GLLB-SC predicts that HfZrS2Se2 in Pm (remark: doubtful) has an electron band mass of 0.65 m0.

DFT (LDA) gives neutral O at an interstitial site in HfZr2Zn3 in #123 (24-atom host supercell) a D(E) averaged from about 0.4 eV below to about 0.4 eV above EF of 0.502 states/eV per atom.

DFT-HSE06 gives SnO2 in #12 a volume of 12.7 Å³/atom. Experimentally, SnO2 (P42/mnm) has a volume of 11.92 Å³/atom (diffraction).

HSEsol predicts that a sheet of Li2HfBr6 in P-31m (1 layer) has an IP of 8.09 eV.

r2SCAN+D3(BJ) predicts that a neutral Hg vacancy (site 2 of 3) in Hg3Zn2SeTe4 in #44 (30-atom host supercell) has a calculated largest spacing between adjacent energy levels near the Fermi level of 0.465 eV and a calculated E_gap (HOMO-LUMO) of 0.000 eV.

HSEsol gives SiSn in Pnnm a calculated band gap Eg of 0.98 eV.

DFT-r2SCAN gives Bi substituting for S (site 3 of 9) in a sheet of Hf3Zr2S9Te (1 in every 18 substituted) (remark: doubtful) a vacuum work function of 5.47 eV.

DFT-r2SCAN predicts that Sc6SbAs3S2 in #2 has a D(E) averaged from about 0.4 eV below to about 0.4 eV above EF of 0.325 states/eV per atom.

DFT-PBEsol predicts that Ga substituting for In (site 3 of 4) in ScIn4AlN6 in #156 (1 in every 16 substituted) has a calculated largest spacing between adjacent energy levels near the Fermi level of 0.680 eV and a calculated E_gap (HOMO-LUMO) of 0.680 eV.

DFT-HSE06 predicts that LaPd2Al2 in #129 has a D(E) averaged from about 0.4 eV below to about 0.4 eV above EF of 0.576 states/eV per atom.

DFT-r2SCAN predicts that Ga substituting for Al in HfTiPd4Al2 in P-6m2 (1 in 8) has a unit-cell edge length a of 4.238 Å, a unit cell dimension c of 8.385 Å, a mean distance between the dopant and its 6 nearest neighbours of 2.564 Å and a ΔV/V (per-atom volumes) of 0.006 %.

SCAN+rVV10 gives CrAs2 in #34 a largest local magnetic moment (spin contribution) of 2.594 μ_B.